We ran PBE+D3 on Mg3B2S6 [Pnnm, no. 58] and found that its conduction-band effective mass is 0.70 m₀.

When ReSSe [P-6m2] is calculated with rev-vdW-DF2, the heat of formation is -0.2 eV per atom.

We ran rigid-ion Morse (force field) on Zn2SnGeO6 [R3, no. 146] (-0.75% biaxial strain in the (0001) plane) and found that its strain-induced change in total energy is 1.447 meV atom⁻¹ and its avg. in-plane stress (+ = tension) is -3.055 GPa.

When InGa3AlP5 (indium gallium aluminum phosphide) [R3m, no. 160] is calculated with PET-MAD-S 1.6 (machine-learned potential), the heat of formation is -0.5 eV per atom.

We ran SevenNet-0 (machine-learned potential) on HfZrSnSe6 [P3m1] and found that its heat of formation is -0.9 eV per atom.

When cubic LaAlO3 [Pm-3m] (-1.5% uniaxial strain along [111]) is calculated with DFT-PBEsol (remark: without LO-TO splitting), the highest Γ-point phonon frequency is 696 cm^-1.

When iron thiogermanate (Fe2GeS4) [Fd-3m, no. 227] (-0.8% biaxial strain in the (001) plane) is calculated with PET-OMat-S (machine-learned potential), the strain-induced change in total energy is 1.326 meV atom⁻¹ and the avg. in-plane stress (+ = tension) is -1.611 GPa.

We ran DFT-PBEsol on CuAlW2O8 (copper aluminum tungsten oxide) [P2, no. 3] and found that its average volume per atom is 10 Å^3/atom.

When BaSrSnTiO6 [Pmm2, no. 25] is calculated with DFT (LDA), the average volume per atom is 13 Å^3/atom.

In experiments on GaN (P63mc) at ambient pressure, the highest zone-centre phonon is 692 cm⁻¹ (300 K, inelastic x-ray scattering). We ran DFT-PBEsol on gallium(III) nitride (GaN) (at 4 GPa) (remark: without LO-TO splitting) and found that its highest Γ-point phonon frequency is 695 cm^-1.

We ran DFT-r2SCAN on V4CN3 [P3m1, no. 156] (at 3 GPa) and found that its average volume per atom is 11 Å^3/atom.

We ran DFT-PBE on an atomically thin sheet of SnSb2Te4 (+1.2% biaxial strain in its plane) and found that its strain-induced change in total energy is 1.604 meV atom⁻¹ and its average in-plane stress (tensile positive) is 1.107 N/m.

We ran GFN1-xTB (tight binding) on SnSi5C6 [P3m1, no. 156] (+4.5% uniaxial strain along [0001], other dimensions held) and found that its calculated E_gap is 1.7 eV.

We ran DFT-PBEsol on Mg2Ti3O8 [P63mc] and found that its average volume per atom is 11 Å^3/atom.

When beta-beryllia (-2% biaxial strain in the (001) plane) is calculated with DFT-PBE, the strain-induced change in total energy is 7.494 meV atom⁻¹ and the avg. in-plane stress (+ = tension) is -8.323 GPa.

When Ba2LaTaO6 (barium lanthanum tantalum oxide) [R-3, no. 148] is calculated with DFT-HSE06, the calculated minimum vertical band gap is 5.343 eV.

As measured, KCaCO3F (P-6m2) has a volume of 14.32 Å³/atom (293 K, diffraction). When KCaCO3F [P-6m2, no. 187] is calculated with DFT-PBE, the average volume per atom is 15 Å^3/atom.

When Li16Nb2N8O [R-3] (-1.6% biaxial strain in the (0001) plane) is calculated with DFT-PBE, the calculated E_gap is 3.5 eV.

When LaScSe3 (lanthanum scandium selenide) [P3m1, no. 156] is calculated with DFT-r2SCAN, the conduction-band effective mass is 1.41 m₀.

In experiments on BiOI (P4/nmm), the smallest direct gap is 1.94 eV (298 K, optical absorption). When tetragonal bismuthyl iodide is calculated with GW (G0W0@PBE), the calculated minimum vertical band gap is 2.701 eV.

We ran DFT-PBEsol on In3GaN4 [C2/m] (+0.8% biaxial strain in the (001) plane) and found that its average volume per atom is 12 Å^3/atom.

We ran rVV10 on Ge2SSe [Pm] (+3% biaxial strain in the (001) plane) and found that its average volume per atom is 25 Å^3/atom.

When CuGaCl4 (copper gallium chloride) [P2/m, no. 10] (on the lattice of CuAlCl4) is calculated with PBE0+D4, the calculated minimum vertical band gap is 3.043 eV.

We ran DFT-r2SCAN on ScGaBiAlO6 [R3, no. 146] and found that its average volume per atom is 11 Å^3/atom.